Calculated properties

Sc2PtGa (P4/mmm) | PBEsol | calculated bandgap: 0.00 eV
Gd₃OTi (P4̄m2, no. 115) | MACE-MPA-0 (machine-learned potential) | B0: 71 GPa
cubic cesium lead tribromide (Pm3̄m, no. 221), ε_[110] = +0.5%, uniaxial | LDA | hole eff. mass (directional harmonic avg.): 0.106 m₀ | strain energy: 0.039 meV atom⁻¹ | stress along the uniaxial loading direction (positive for tension): 0.063 GPa; vs experiment: unstrained CsPbBr3 (Pnma): hole mass 0.26 m_e (angle-resolved photoelectron spectroscopy)
GeHf₅Ni₄ (P4/mmm, no. 123) | vdW-DF3-opt2 | density of electronic states g(E) within roughly 0.2 eV on either side of the Fermi level: 0.798 states/eV per atom
LiMgFeO3 (Imm2), +1.5% uniaxial strain along [001], other dimensions held | PBEsol (remark: doubtful: it relaxed to a cell whose proportions differ from the given one's by over 8%) | hole eff. mass (directional harmonic avg.): 1.547 m₀ | largest atomic spin magnetic moment: 3.812 μ_B | strain energy: 1.228 meV atom⁻¹ | stress along the uniaxial loading direction (positive for tension): 3.409 GPa
GePb₃SSe₂Te (C2/m, no. 12) | MACE-MPA-0 (machine-learned potential) (remark: without LO-TO splitting) | maximum zone-center phonon frequency (no LO-TO splitting): 194 1/cm
Ti2Ni4AlGa (P4/mmm) | LDA (remark: doubtful: it relaxed to a cell whose proportions differ from the given one's by over 8%) | density of electronic states g(E) within roughly 0.2 eV on either side of the Fermi level: 0.849 states/eV per atom
Br₂O₆Sb₄Sr (I4/mmm, no. 139), (001) plane strained biaxially by +1.5% | vdW-DF3-opt1 | V/N: 17.9 Å³/atom